Simulation summary

2H delafossite AgAlO2 | HSE06 | cell parameter a 2.888 Å | cell parameter along the c axis 12.22 Å | ρ_calc 6.280 g/cm3 | average nearest-neighbor distance 1.966 Å | shortest center-to-vertex distance in the Al coordination polyhedron 1.921 Å | distance from Al to its farthest first-shell neighbor 1.921 Å [measured: a = 2.896, c = 12.219 Å (2H, single crystal, X-ray diffraction)]
Ag7Ni2Sn2Sb (P-3m1), at 12 gigapascals | r2SCAN | cell parameter a 4.478 Å | cell parameter along the c axis 11.10 Å | ρ_calc 10.62 g/cm3 | average nearest-neighbor distance 2.705 Å | mean distance between the Ag site and its first-shell neighbors 2.918 Å
Ti2Al7 (Fmmm) | r2SCAN | cell parameter a 5.041 Å | unit cell dimension b 8.983 Å | cell parameter along the c axis 12.63 Å | ρ_calc 3.306 g/cm3 | average nearest-neighbor distance 2.596 Å
InGaZnO4 (R3m) | HSE06 | cell parameter a 3.315 Å | cell parameter along the c axis 25.85 Å | ρ_calc 6.356 g/cm3 | average nearest-neighbor distance 1.987 Å | shortest center-to-vertex distance in the O coordination polyhedron 1.914 Å | distance from O to its farthest first-shell neighbor 2.191 Å [measured: InGaZnO4 (R-3m): density = 6.1 g/cm³ (single crystal, epitaxial film, X-ray reflectivity)]
BiNi2GaO6 (R3), under biaxial strain of -1.2% in the (11-20) plane | HSE06 | cell parameter a 5.101 Å | cell parameter along the c axis 13.81 Å | ρ_calc 7.793 g/cm3 | average nearest-neighbor distance 1.933 Å | shortest center-to-vertex distance in the Ni coordination polyhedron 1.840 Å | distance from Ni to its farthest first-shell neighbor 2.175 Å
Si2H7NS (Cc) | r2SCAN+rVV10 | cell parameter a 6.166 Å | unit cell dimension b 10.51 Å | cell parameter along the c axis 8.391 Å | ρ_calc 1.388 g/cm3 | average nearest-neighbor distance 1.376 Å | interaxial angle β in the conventional cell 105.9 °
W2B (I4/mcm), -0.75% uniaxial strain along [001] | r2SCAN | cell parameter a 5.573 Å | cell parameter along the c axis 4.725 Å | ρ_calc 17.13 g/cm3 | average nearest-neighbor distance 2.376 Å | shortest center-to-vertex distance in the B coordination polyhedron 2.362 Å | distance from B to its farthest first-shell neighbor 2.383 Å [measured: unstrained W2B (CuAl2 type (C16), I4/mcm): a = 5.56, c = 4.74 Å; unstrained W2B (tetragonal, I4/mcm): density = 17.09 g/cm³ (theoretical (X-ray) density)]
HfSnS2Te2 (P-3m1) | r2SCAN+D3(BJ) | cell parameter a 3.798 Å | cell parameter along the c axis 12.64 Å | ρ_calc 6.481 g/cm3 | average nearest-neighbor distance 2.731 Å | shortest center-to-vertex distance in the Te coordination polyhedron 2.849 Å | distance from Te to its farthest first-shell neighbor 2.849 Å
CsEuTe2 (P6_3/mmc) | PBEsol | cell parameter a 4.599 Å | cell parameter along the c axis 17.45 Å | ρ_calc 5.613 g/cm3 | average nearest-neighbor distance 3.302 Å | shortest center-to-vertex distance in the Cs coordination polyhedron 3.767 Å | distance from Cs to its farthest first-shell neighbor 3.767 Å
Ce2GeCl2 (P-3m1), at 6 gigapascals | rev-vdW-DF2 | cell parameter a 4.206 Å | cell parameter along the c axis 7.906 Å | ρ_calc 5.811 g/cm3 | average nearest-neighbor distance 2.818 Å | shortest center-to-vertex distance in the Ge coordination polyhedron 2.917 Å | distance from Ge to its farthest first-shell neighbor 2.917 Å
Ga3Al2P4Sb (Imm2), under biaxial strain of +1.5% in the (001) plane | HSE06 | cell parameter a 4.020 Å | unit cell dimension b 4.023 Å | cell parameter along the c axis 27.63 Å | ρ_calc 3.782 g/cm3 | average nearest-neighbor distance 2.420 Å | shortest center-to-vertex distance in the Ga coordination polyhedron 2.403 Å
InGaF6 (R-3) | r2SCAN | cell parameter a 5.075 Å | cell parameter along the c axis 13.89 Å | ρ_calc 4.798 g/cm3
MgPt2Al (P4/mmm) | r2SCAN | cell parameter a 2.907 Å | cell parameter along the c axis 7.075 Å | ρ_calc 12.26 g/cm3 | average nearest-neighbor distance 2.659 Å
CaNbVO6 (P1) | r2SCAN | cell parameter a 3.711 Å | unit cell dimension b 5.165 Å | cell parameter along the c axis 7.046 Å | ρ_calc 3.973 g/cm3 | average nearest-neighbor distance 1.854 Å
MoGa2 (P6_222), under biaxial strain of -0.75% in the (0001) plane | r2SCAN | cell parameter a 5.264 Å | cell parameter along the c axis 13.24 Å | ρ_calc 7.381 g/cm3 | average nearest-neighbor distance 2.644 Å | shortest center-to-vertex distance in the Ga coordination polyhedron 2.644 Å | distance from Ga to its farthest first-shell neighbor 3.104 Å
β-TeO2, ε_[001] = -0.8%, uniaxial | HSE06+D3 | cell parameter a 5.478 Å | unit cell dimension b 5.593 Å | cell parameter along the c axis 12.25 Å | ρ_calc 5.649 g/cm3 | average nearest-neighbor distance 1.892 Å | shortest center-to-vertex distance in the O coordination polyhedron 1.889 Å [measured: TeO2 (Pbca): a = 5.464, b = 5.607, c = 12.035 Å (diffraction, on the paper's own axes); unstrained TeO2 (orthorhombic, Pbca): density = 5.91 g/cm³ (273 K)]
NaCl-type CdS, under biaxial strain of +2.4% in the (111) plane | HSE06 | cell parameter a 5.510 Å | ρ_calc 5.745 g/cm3 | average nearest-neighbor distance 2.755 Å | shortest center-to-vertex distance in the S coordination polyhedron 2.755 Å | distance from S to its farthest first-shell neighbor 2.755 Å | (111) out-of-plane strain -2.077 % [measured: unstrained CdS (Fm-3m): a = 5.464 Å (powder); unstrained CdS (hexagonal, P63mc): density = 4.82 g/cm³ (298 K)]
hanawaltite (Hg7O3Cl2), under biaxial strain of -2% in the (001) plane | HSE06 | cell parameter a 6.427 Å | unit cell dimension b 11.55 Å | cell parameter along the c axis 15.24 Å | ρ_calc 8.945 g/cm3 | average nearest-neighbor distance 2.222 Å | shortest center-to-vertex distance in the O coordination polyhedron 2.021 Å [measured: Hg7O3Cl2 (Pbcm): a = 6.46, b = 11.777, c = 13.891 Å (diffraction, on the paper's own axes)]
CoPt2Cu2Al (Fmm2), at 6 gigapascals | PBEsol | cell parameter a 4.625 Å | unit cell dimension b 7.695 Å | cell parameter along the c axis 8.724 Å | ρ_calc 12.90 g/cm3 | average nearest-neighbor distance 2.385 Å | shortest center-to-vertex distance in the Pt coordination polyhedron 2.530 Å
CsS3Cl (R3m) | PBEsol | cell parameter a 6.930 Å | ρ_calc 2.238 g/cm3 | average nearest-neighbor distance 2.526 Å
CdTlN3O6 (R3) | HSE06 | cell parameter a 7.713 Å | cell parameter along the c axis 9.304 Å | ρ_calc 4.727 g/cm3 | average nearest-neighbor distance 1.513 Å [measured: a = 7.62 Å (powder X-ray diffraction)]
Ga3AlSe3S (P3m1), at 1.5 gigapascals | r2SCAN+D3(BJ) | cell parameter a 3.678 Å | cell parameter along the c axis 31.11 Å | ρ_calc 4.604 g/cm3 | average nearest-neighbor distance 2.405 Å | shortest center-to-vertex distance in the Ga coordination polyhedron 2.352 Å | distance from Ga to its farthest first-shell neighbor 2.475 Å
C2ZnN2 (I-42d), at 4 gigapascals | HSE06+D3 | cell parameter a 8.675 Å | cell parameter along the c axis 7.987 Å | ρ_calc 2.595 g/cm3 | average nearest-neighbor distance 1.312 Å | shortest center-to-vertex distance in the N coordination polyhedron 1.154 Å | distance from N to its farthest first-shell neighbor 1.154 Å [measured: C2ZnN2 (phase not stated) at ambient pressure: density = 1852 kg/m³ (298 K)]
IrMoO5 (Amm2) | r2SCAN | cell parameter a 3.761 Å | unit cell dimension b 3.922 Å | cell parameter along the c axis 12.39 Å | ρ_calc 6.690 g/cm3 | average nearest-neighbor distance 1.885 Å | shortest center-to-vertex distance in the O coordination polyhedron 1.769 Å